{"formula": "LiCoAs", "sg": "P4/nmm", "case": "neutral antisite Li on the As sublattice, 24-atom supercell, elemental reference states", "xc": "MACE-MPA-0 (machine-learned potential)", "formation energy [eV]": 2.3}
{"formula": "SiGe", "sg": "Pm", "xc": "PBE0", "theoretical widest gap near the Fermi level [eV]": 1.673, "theoretical gap between filled and empty levels [eV]": 1.673, "observed": "Si0.5Ge0.5 (alloy, amorphous): optical gap 1.43 eV (film, hydrogenated a-Si,Ge:H, about 50 at.% Ge, magnetron sputtered, Tauc plot)"}
{"formula": "SnGe3", "sg": "Cc", "xc": "PBEsol", "volume [Å³ per atom]": 23}
{"formula": "t-HfO₂", "xc": "LDA", "theoretical band gap [eV]": 4.5, "observed": "HfO2 (phase not stated): band gap 6.0 eV (gate oxide)"}
{"formula": "RbKGeF₆", "sg": "P3m1", "xc": "PET-MAD-S 1.6 (machine-learned potential)", "lowest optical phonon at the zone centre (negative if imaginary) [cm⁻¹]": 71.22}
{"formula": "rock-salt CaTe", "case": "neutral interstitial Cu, 32 atoms per supercell", "xc": "PBE", "remark": "doubtful", "net spin moment of the cell [μB]": 0.476, "largest spin moment on one atom [μB]": 0.016}
{"formula": "CsCl-type FeRh", "xc": "PBE", "density of states within about 0.2 eV of the Fermi level [states/eV per atom]": 0.980, "mean Fermi velocity [10⁵ m/s]": 3.002, "spin polarisation near the Fermi level [%]": -80.13, "largest spin moment on one atom [μB]": 3.248, "observed": "ordered moment 3 μB (CsCl structure, for Fe, neutron scattering)"}
{"formula": "AlCu", "sg": "R3̄m", "case": "Cu-site Ag, 1 out of 16", "xc": "LDA", "density of states within about 0.4 eV of the Fermi level [states/eV per atom]": 0.310}
{"formula": "PdNiGe", "sg": "P4/nmm", "case": "(001) surface, 12.4 Å film", "xc": "PBEsol", "surface energy [J/m²]": 1.3}
{"formula": "Si₂GeC", "sg": "P4̄m2", "xc": "PBEsol", "volume [Å³ per atom]": 15}
{"formula": "HfZrCN", "sg": "P3m1", "xc": "SevenNet-l3i5 (machine-learned potential)", "volume [Å³ per atom]": 13}
{"formula": "WSe2", "case": "P substituting for Se in a sheet, 1 in 24", "xc": "PBEsol", "remark": "doubtful", "substitution energy [eV]": 1.4}
{"formula": "ZnSO4", "sg": "I-4", "case": "(100) surface, 10.0 Å film", "xc": "PBEsol", "theoretical band gap [eV]": 4.2}
{"formula": "LaAgO2", "sg": "P63/mmc", "case": "(11-20) surface, 7.7 Å film", "xc": "r2SCAN", "electron affinity [eV]": 1.6}
{"formula": "HfZrO4", "sg": "P21/m", "case": "(010) surface, 7.1 Å film", "xc": "HSE06@PBE", "electron affinity [eV]": 1.6}
{"formula": "ordered Ge₂.₅Si₀.₅N₄", "sg": "Pm", "case": "neutral Ge vacancy (site 3 of 5), 28 atoms per supercell", "xc": "PBEsol", "net spin moment of the cell [μB]": 4, "largest spin moment on one atom [μB]": 0.644}